Calculated properties

| Formula | Symmetry | Case | Functional | Remark | Result | measured |
|---|---|---|---|---|---|---|
| cubic Co4CuW | F-43m, No. 216 | - | SevenNet-l3i5 (machine-learned potential) | - | volume 11.6 A^3/atom | - |
| MgInSnSb | P4mm | - | SevenNet-l3i5 (machine-learned potential) | - | elastic stiffness c11 44.68 GPa; elastic stiffness c12 42.00 GPa; elastic stiffness c13 41.87 GPa; elastic stiffness c33 40.76 GPa; elastic stiffness c44 3.51 GPa | - |
| trigonal O8P2SrTi | P-3m1, No. 164 | - | r2SCAN | - | volume 13.0 A^3/atom | O8P2SrTi (C2/c): volume = 12.90 Å³/atom (293 K, diffraction) |
| monoclinic AgCs4Li3Te8Ti2 | C2, No. 5 | (001) in-plane biaxial strain of +1% | PBEsol | - | volume 35.3 A^3/atom | - |
| cubic Co7Si | Fm-3m, No. 225 | - | BEEF-vdW | - | formation energy -0.09 eV/atom | - |
| tetragonal Bi2O2Te | I4/mmm, No. 139 | strained +1.5% in shear between [100] and [001] | r²SCAN+rVV10 | doubtful: the gap is so narrow that the bands may be crossed or inverted | calculated lowest direct bandgap 1.445 eV | - |
| triclinic As6NPSn4Zn4 | P1, No. 1 | - | r2SCAN | - | volume 23.2 A^3/atom | - |
| trigonal LaP2Pt2Sr | P-3m1, No. 164 | +2% biaxial strain parallel to (0001), zero out-of-plane strain | HSEsol | - | calculated E_gap 0.00 eV | - |
| rhombohedral BiCs6S6Sb | R3m, No. 160 | - | PBEsol | - | elastic-constant Debye temperature TD 96.95 K | - |
| Hf2ZrTiN4 | C2/m | +2% uniaxial strain along [100] | PBEsol | - | near-Fermi-level density of states (DOS, window half-width ≈ 0.2 eV) 0.354 states/eV per atom; strain energy 4.618 meV/atom; applied uniaxial stress (σ > 0 for tension) 7.054 GPa | - |
| Y4PdO7 | C2/m | on the lattice of La4PdO7 | HSE06 | - | calculated E_gap 1.99 eV | - |
| Cd3PbS2Te2 | Pm | - | MACE-MPA-0 (machine-learned potential) | - | volume 32.9 A^3/atom | - |
| monoclinic Ga2S3 | Cc | +3.6% biaxial strain in the (001) plane | PBEsol | - | volume 22.9 A^3/atom | unstrained Ga2S3 (Cc): volume = 21.34 Å³/atom (294 K, diffraction) |
| Chevrel-phase Mo3Te4 | - | ε_[0001] = +1%, uniaxial | HSE06 | - | volume 25.8 A^3/atom | unstrained Mo3Te4 (R-3): volume = 24.94 Å³/atom (293 K, diffraction) |
| monoclinic As2Br2SSe | Pm, No. 6 | - | RPA@r²SCAN | - | formation energy -0.33 eV/atom | - |
| monoclinic As2HgSn | Cm, No. 8 | - | PET-MAD-S 1.6 (machine-learned potential) | - | formation energy -0.01 eV/atom | - |